Computed values

| crystal | space group | system | theory | remark | result |
|---|---|---|---|---|---|
| Sr5Sc2Nb3Te5 | I4/mmm | - | PBEsol | - | calculated band gap 0.00 eV |
| Fe2(SeO3)2(SeO4) | C2/c | - | r2SCAN+U | - | net magnetic moment 0.00 μB/atom |
| In2Te2Se | Imm2 | - | r2SCAN+rVV10 | - | net magnetic moment 0.00 μB/atom |
| VW2O6 | P42/mnm | - | r2SCAN | - | density 8.81 g/cm³; energy above competing phases 20 meV/atom; cohesive energy 6.49 eV/atom; states at Fermi level 0.08 per eV per atom |
| Mg3Se2S(01-12) surface | P-3m1 | - | r2SCAN+rVV10 | - | ionization energy 5.37 eV |
| KBa5(BO3)3Te | I4/mcm | - | HSE06 | - | volume 18.3 Å³/atom |
| PaTaC2 | R-3m | - | r2SCAN | - | shear modulus 155 GPa; Young's modulus 385 GPa |
| SrZn2(031) surface | Imma | - | r2SCAN | perhaps lowered by a distortion | surface energy 0.79 J/m2 |
| RbB4CN3 | Cmcm | - | r2SCAN | - | formation energy -1.01 eV/atom |
| Sc12V8C19 | R-3m | interstitial hydrogen | r2SCAN | - | binding energy of one added H atom 1.19 eV; volume that one added H atom takes up -1.0 Å³; change of the cell's net moment with one H atom added 0.00 μB |
| CaLu2O4 | Pnma | site: Lu | an estimate of Ce³⁺'s light (PBEsol ΔSCF and a learned potential's force constants, scaled to measurement) | - | estimated energy of Ce³⁺'s 5d-4f emission 2.23 eV |
| HgCd3S4 | P-43m | - | HSE06 | - | calculated least direct gap 1.66 eV |